First-principles data

Bi1 Sb1 Se1 Te2, nanosheet, +0.5% biaxial strain in its plane by HSE06@PBE (remark: doubtful) → electron affinity χ 4.0 eV
Mo3 N4 Zr1 [P-3m1, No. 164], at 12 GPa by revTPSS → calculated VBM–CBM gap 0.0 eV
Si5 Sn1 [Cmc2₁, No. 36] by rSCAN → average volume per atom 24 A^3/atom
Hg3AsSe4I, sheet by DFT (PBEsol) (remark: doubtful) → E_vac − E_VBM 5.7 eV
Cl6 Cs1 Ge2 K1 [P4/mmm, No. 123], at 1.5 GPa by DFT (PBEsol) → volume change -4.279 %
Mo1 S2, nanosheet, +0.5% uniaxial strain along a shortest lattice vector by DFT (LDA) (remark: doubtful) → hole eff. mass (directional harmonic avg.) 3.041 mₑ
Al1 C1 Nb1 Ti1 [P-3m1, No. 164], +1.2% uniaxial strain along [1-100] by DFT (PBE) → average volume per atom 15 A^3/atom
β-Ti by r2SCAN+rVV10 → average volume per atom 17 A^3/atom [experimental value: volume = 17.68 Å³/atom (298 K, diffraction)]